[HSEsol] GeBiInTe4, sheet: calculated VBM–CBM gap = 0.28 eV
[DFT-PBEsol] ordered Sn0.5Ge0.5Bi2Te4 in #12, -2.25% biaxial strain in the (001) plane: calculated VBM–CBM gap = 0.00 eV
[PW91] Se in P3121, at 4.5 GPa: calculated VBM–CBM gap = 0.25 eV [measured: Se (trigonal) at ambient pressure: band gap = 1.8 eV (300 K, direct)]
[PBE0@PBE] hafnium silicate in #115, at 5 GPa: calculated VBM–CBM gap = 4.75 eV [measured: HfSiO4 (amorphous) at ambient pressure: band gap = 6.0 eV]
[HSE06@PBE] BAl2N3 in #156: calculated VBM–CBM gap = 4.34 eV
[DFT-PBE] NbP in P-6m2, on the lattice of MoP: calculated VBM–CBM gap = 0.00 eV [measured: unstrained NbP (non-centrosymmetric tetragonal, I41md): band gap = 0 eV (metallic, no gap)]
[DFT (LDA)] Pt3S4Se2 in P-3m1: calculated VBM–CBM gap = 0.00 eV
[DFT-PBEsol] BAl2PAs2 in #44: calculated VBM–CBM gap = 0.52 eV
[DFT (LDA)] ordered PbSe0.5S0.5 in #99 (remark: doubtful: the gap is so narrow that the bands may be crossed or inverted): calculated VBM–CBM gap = 0.14 eV [measured: PbSe0.5S0.5 (alloy, Fm-3m): band gap = 0.33 eV (300 K)]
[TPSS] hafnium germanate in #115: calculated VBM–CBM gap = 1.05 eV
[DFT-r2SCAN] AgAuSn in #139: calculated VBM–CBM gap = 0.00 eV
[TPSS] Ga2TeS in Ima2: calculated VBM–CBM gap = 0.00 eV
[HSE06@PBE] ordered Na0.5Li0.5TaO2 in #164, +0.8% biaxial strain in the (0001) plane: calculated VBM–CBM gap = 2.21 eV
[HSE06@PBE] GeBiSb3Te7 in P3m1 (remark: doubtful: the step to a band edge, which was taken from another method's bands, may not hold here): calculated VBM–CBM gap = 0.36 eV
[GW (G₀W₀@PBE)] ordered In0.25Ga0.25Al0.5P in #115: calculated VBM–CBM gap = 2.22 eV
[PBE+D4] Ga3PAs2 in #156: calculated VBM–CBM gap = 0.72 eV
[AM05] Sn2CGe in P3m1: calculated VBM–CBM gap = 0.00 eV
[HSE06@PBE] BaAlSiH in P3m1, +0.5% biaxial strain in the (0001) plane: calculated VBM–CBM gap = 1.09 eV
[DFT-r2SCAN] Cd2ZnO3 in Imm2: calculated VBM–CBM gap = 0.23 eV
[HSE06@PBE] Al4N3F3 in C2, +1% biaxial strain in the (001) plane: calculated VBM–CBM gap = 4.21 eV
[DFT-r2SCAN] ordered Mo0.5W0.5N in #187, +2.4% biaxial strain in the (10-10) plane: calculated VBM–CBM gap = 0.00 eV
[WC] SbFeO2F2 in #15: calculated VBM–CBM gap = 0.65 eV
[DFT (LDA)] PbSnSSe in Pmm2, +1.2% shear strain between [100] and [010] (remark: doubtful): calculated VBM–CBM gap = 0.00 eV
[DFT-HSE06] Ba2HfRuO6 in Fm-3m: calculated VBM–CBM gap = 0.00 eV
[LAK] YInAl2N4 in #160: calculated VBM–CBM gap = 1.86 eV
[DFT-HSE06] LiBiBr4, free-standing 2D crystal, +1% biaxial strain in its plane: calculated VBM–CBM gap = 3.27 eV
[PBE+D3] Cd2SSe in R3m, +1.5% biaxial strain in the (0001) plane, other dimensions held: calculated VBM–CBM gap = 0.61 eV
[vdW-DF-cx] boron nitride in #42: calculated VBM–CBM gap = 3.05 eV [measured: BN (phase not stated): band gap = 5.9 eV (298 K)]
[DFT (LDA)] ordered Mg0.25Zn0.75O in #156, +1.5% uniaxial strain along [0001]: calculated VBM–CBM gap = 1.08 eV [measured: Mg0.25Zn0.75O (alloy, P63mc): band gap = 3.83 eV (film, optical absorption)]
[DFT-PBE] ordered Hf0.5Zr0.5SiN2O in #1, on the lattice of HfGeSi2N4O2: calculated VBM–CBM gap = 3.16 eV
[DFT-HSE06] ordered BiScSe0.5Te2.5, free-standing 2D crystal: calculated VBM–CBM gap = 1.50 eV
[WC] hexagonal sodium antimonide in #194, +1.5% biaxial strain in the (0001) plane, other dimensions held: calculated VBM–CBM gap = 0.39 eV [measured: Na3Sb (hexagonal, P63/mmc): band gap = 1.1 eV (n-type photocathode)]